Computed values

Calculations on HMnOBr (Cmc21) with HSE yield a calculated band-gap energy of 3.8 eV.
With mBJ, we obtain for chalcopyrite silver aluminium telluride ((100) in-plane biaxial strain of +1.5%) a calculated band-gap energy of 2.0 eV. As measured, unstrained AgAlTe2 (chalcopyrite, I-42d) has a band gap of 2.2 eV.
With HSE, we obtain for Pb8S5Se3 (Cm) (Cm order with 50% unlike pairs) a calculated band-gap energy of 0.9 eV.
Calculations on β-copper gallium oxide with HSE yield a calculated band-gap energy of 1.3 eV. When CuGaO2 (Pna21) is measured, the band gap is 1.47 eV (powder, diffuse reflectance absorption edge).
Calculations on tetragonal NdBi2O4Cl (P4/mmm) with HSE (remark: doubtful) yield a calculated band-gap energy of 2.1 eV.
Calculations on cubic Cs2TlAlCl6 (Fm-3m) with HSE yield a calculated band-gap energy of 4.8 eV.
With PBEsol+D3, we obtain for triclinic C10H5ClF2N2OS (P-1) a calculated band-gap energy of 2.6 eV.
Calculations on Zr2MnIr2NiAl2 (P-4m2) with HSE03 yield a calculated band-gap energy of 0.0 eV.